DFT results

| Crystal | Space group | Theory | Result | experimental value |
|---|---|---|---|---|
| francisite-type BiCu3O8Se2Br | - | r²SCAN+rVV10 | energy of formation -0.95 eV/atom | - |
| YCs3F6 | P21/c | r²SCAN | volume 23.8 Å³/atom | YCs3F6 (I4/mmm): volume 23.21 Å³/atom (diffraction) |
| In2CuHf | P4/mmm | r²SCAN | shear modulus 56.8 GPa; Young's modulus 145 GPa; Poisson ratio 0.27; density 10.3 g/cm³; hydrostatic bulk modulus 106 GPa; universal anisotropy index 0.15 | - |
| Pt4Cu3CaO12 | Im-3 | HSE | calculated band gap 2.01 eV | - |
| C5H13KN2O9P2 | P-1 | r²SCAN+rVV10 | electron mass (at 3° from b) 1.6 m_e; electron mass (at 6° from a) 2.9 m_e | - |
| PbScRb | P4/nmm | r²SCAN shifted to the HSE06 gap | calculated onset above band gap 0.05 eV; onset of direct absorption at 10 per μm 1.41 eV; direct absorption at 589 nm 28 per μm; efficiency of an ideal solar cell 0.5 μm thick by direct absorption 31.5 % | - |
| Zr10C9 | C2/c | r²SCAN | resistivity times mean free path along worst axis 45.8 ×10⁻¹⁶ Ω m² | - |
| C6H8MnN10O2 | Aea2 | r²SCAN+rVV10 | energy above hull 203 meV/atom; cohesive energy 4.73 eV/atom; density 2.01 g/cm³ | - |